| compound | space group | system | theory | remark | result | experimental value |
|---|---|---|---|---|---|---|
| AlBN2 | P-6m2, no. 187 | at 4.5 GPa | PET-MAD-S 1.6+D3(BJ) (machine-learned potential) | without LO-TO splitting | top zone-centre optical mode 1275 cm^-1 | - |
| Al2Ru | P4/mmm, no. 123 | - | DFT (PBEsol) | - | calculated bandgap 0.00 eV | Al2Ru (Fddd): band gap 0.3 eV (polycrystal, 95% dense, Arrhenius fit of resistivity above 500 K) |
| ordered PbS0.5Se0.5 | P4/mmm, no. 123 | +2% uniaxial strain along [001] | DFT (PBEsol) | - | average lateral strain -0.182 % | - |
| SrAl2ZrO6 | Imm2 | - | MACE-MPA-0 (machine-learned potential) | without LO-TO splitting | top zone-centre optical mode 747 cm^-1 | - |
| Sn3SeTe2 | P-3m1 | at 1 GPa | HSE06 hybrid DFT | - | calculated bandgap 0.00 eV | - |
| InTlP2 | R3m, no. 160 | +2% biaxial strain in the (11-20) plane | DFT-LDA | - | lowest optical-branch frequency at the BZ center (negative for an imaginary mode) 45.23 cm^-1 | - |
| Nb5O12 | C2 | +1.6% biaxial strain in the (100) plane, other dimensions held | DFT (PBE) | - | mean NN distance 1.862 Å; minimum first-shell distance around Nb 1.818 Å; longest Nb–neighbour distance in the first coordination sphere 2.247 Å | - |
| SnPbCa2F8 | P4mm, no. 99 | - | HSE06@PBE | - | calculated minimum direct band gap 4.191 eV | - |
| Ba2ZnMoO6 | Fm-3m | -2.25% biaxial strain in the (001) plane | r2SCAN meta-GGA | - | CBM effective mass 1.53 m0 | - |
| ordered HgS0.5Te0.5 | P3m1, no. 156 | +1% biaxial strain in the (0001) plane | Stillinger-Weber (force field) | - | ΔE vs. the undeformed cell 1.295 meV atom⁻¹; average in-plane stress (tensile positive) 0.737 GPa | - |
| HfIn2MgO6 | P-3m1, no. 164 | +1.5% uniaxial strain along [11-20] | PET-MAD-S 1.6 (machine-learned potential) | - | ΔE vs. the undeformed cell 1.205 meV atom⁻¹; uniaxial stress (tension positive) 2.026 GPa | - |
| cubic calcium zirconium oxide | - | at 1.5 GPa | DFT (PBEsol) | doubtful | hole eff. mass (directional harmonic avg.) 1.243 m0 | - |